With PET-OMat-S (machine-learned potential), we obtain for Ba₂SbI (space group P3m1) a bulk modulus of 18 GPa.

With LAK, we obtain for Fe₂Mn (space group I4/mmm) (-4.5% axial strain in the [110] direction) a density of states within about 0.2 eV of the Fermi level of 0.752 states/eV per atom, a mean Fermi velocity of 4.107 10⁵ m/s, a spin polarisation near the Fermi level of -63.37 % and a largest spin moment on one atom of 3.732 μB.

Calculations on WMo3S8 (space group Imm2) (+0.5% biaxial strain in the (010) plane) with GFN1-xTB (tight binding) (remark: doubtful: it relaxed to a cell whose proportions differ from the given one's by over 8%) yield a volume of 17.7 Å³ per atom.

Calculations on HfTiB₂ (space group Pmc2₁) with revPBE yield a density of states within about 0.2 eV of the Fermi level of 0.505 states/eV per atom.

When K2SiF6 (Fm-3m) is measured, the volume is 14.99 Å³/atom (diffraction). With DFT (PBEsol), we obtain for cubic K₂SiF₆ (space group Fm3̄m) a volume of 14.7 Å³ per atom.

As measured, unstrained SiO2 (hexagonal quartz-like) has a density of 2.65 g/cm³. Calculations on SiO₂ (space group Ima2) ((100) biaxial strain, ε = +2.25%) with DFT (PBEsol) yield a lattice constant a of 9.654 Å, a lattice constant b of 8.763 Å, a lattice constant c of 5.238 Å, a density of 1.801 g/cm³, a mean distance to the nearest neighbour of 1.614 Å and a shortest distance from O to its first shell of neighbours of 1.607 Å.

Calculations on Cd₃Cu₃P₄ (space group P4̄2m) (at 4 GPa) with DFT (PBE) (remark: doubtful) yield a density of states within about 0.2 eV of the Fermi level of 0.496 states/eV per atom.

Experiment gives Mn (complex cubic, I-43m) a Young's modulus of 191 GPa (polycrystal). Experiment gives Mn (α, complex cubic, I-43m) a shear modulus of 77.6 GPa. Calculations on Mn (space group Fm-3m) with DFT (PBE) (remark: doubtful) yield a density of states within about 0.2 eV of the Fermi level of 1.518 states/eV per atom, a mean Fermi velocity of 3.945 10⁵ m/s, a shear modulus (Hill average) of 130.2 GPa, a Young's modulus (Hill average) of 338.6 GPa, an elastic constant C11 of 394.5 GPa and an elastic constant C12 of 225.6 GPa.

Calculations on Al₇InN₄P₄ (space group Cm) ((010) biaxial strain, ε = +2%) with DFT-LDA yield an energy relative to the unstrained cell of 9.574 meV/atom and a mean in-plane stress, positive in tension of 5.053 GPa.

Calculations on KLaSn2O6 (space group P4/mmm) (started as Cm) with PBEsol+D3 yield a volume of 13.6 Å³ per atom.

With HSE06@PBE, we obtain for a two-dimensional (2D) nanosheet of Sb₂OTe₂ a calculated band gap of 1.50 eV.

Calculations on a two-dimensional (2D) nanosheet of P with PBE+D3 yield a calculated band gap of 0.87 eV.